formula  space group  theory  remark  result  experiment
Ni3Sn-type Mg0.75Cd0.25  -  vdW-DF-cx  -  longitudinal speed of sound 4.43 km/s; transverse speed of sound 2.44 km/s; Debye temperature 291 K  Debye temperature 290 K
LuCoC2  Amm2  r²SCAN  -  lattice constant a 3.435 Å; lattice constant b 4.442 Å; lattice constant c 5.911 Å  a = 3.421, b = 4.488, c = 5.989 Å (295 K, powder X-ray diffraction, on the paper's own axes)
cesium antimony bromide  P-3m1  RPBE  -  lattice constant a 8.513 Å; lattice constant c 10.367 Å  a = 7.902, c = 9.712 Å (layered vacancy-ordered perovskite, 300 K, powder XRD)
AgTe  Pnma  revTPSS  it relaxed far from the starting structure  formation energy 0.00 eV/atom  -
Ag2WO4  Pnn2  revPBE  without LO-TO splitting  highest zone-center phonon frequency 864 cm-1  Ag2WO4 (Fd-3m): highest zone-centre phonon 912 cm⁻¹ (powder, micro-Raman)
beta-LiAl  Fd-3m  PET-OMat (a learned potential that was trained on PBE), at its own relaxed structure and not DFT's  -  volume 15.9 Å³/atom  -
marcasite-type ruthenium diphosphide  -  revPBE+D3  -  calculated band gap 0.42 eV  band gap 1.0 eV (powder, 300 K, handbook value)
calcite-type vanadium borate  R-3c  optB86b-vdW  -  volume 8.9 Å³/atom  volume 8.64 Å³/atom (diffraction)
trinickel disulfide  R32  optB88-vdW  -  formation energy -0.41 eV/atom  formation enthalpy -216.3 kJ/mol (hexagonal, 298 K)
fluorite-type lutetium dihydride  Fm-3m  r²SCAN  -  lattice constant a 4.993 Å  a = 5.033 Å (cubic fluorite-type, powder)
ZnAl2O4 spinel  Fd-3m  LAK  -  calculated band gap 4.87 eV  -
half-Heusler ZrCoSb  -  r2SCANh  -  lattice constant a 6.044 Å  a = 6.068 Å (half-Heusler)
hexagonal Ce3Al  -  rev-vdW-DF2  -  spin moment of Ce 0.50 μB  -
orthorhombic gadolinium manganite  -  r²SCAN  -  net magnetic moment 0.60 μB/atom  -
HfAg  P4/nmm  r2SCAN-L  -  formation energy -0.08 eV/atom  -
YbP  Fm-3m  rev-vdW-DF2  -  volume 21.7 Å³/atom  volume 21.39 Å³/atom (diffraction)
CuSO4·5H2O  P-1  vdW-DF3-opt2  -  formation energy -1.10 eV/atom  formation enthalpy -2279.7 kJ/mol for CuSO4(H2O)5
tetragonal Ru2Ge3  -  r2SCAN+rVV10  -  lattice constant a 5.721 Å; lattice constant c 9.244 Å  a = 5.709 Å (tetragonal Ru2Si3 type, x-ray diffraction)
MgAgAs-type hafnium nickel tin  -  HSEsol  -  volume 18.2 Å³/atom  volume 18.77 Å³/atom (diffraction)
HgF2  Fm-3m  SCAN  -  calculated least direct gap 1.31 eV  -
CuAlTe2  I-42d  MS2  -  calculated band gap 1.59 eV  band gap 2.06 eV (chalcopyrite, 300 K)
K2AgIn3Se6  C2/c  HSE  -  lattice constant a 11.866 Å; lattice constant b 11.837 Å; lattice constant c 21.481 Å; cell angle β 98.23 degrees  -
EuCdGeSe4  Ama2  vdW-DF2  in its own antiferromagnetic order  net magnetic moment 0.00 μB/atom  -
α-germanium monoselenide  -  HSE  -  volume 24.0 Å³/atom  volume 22.91 Å³/atom (diffraction)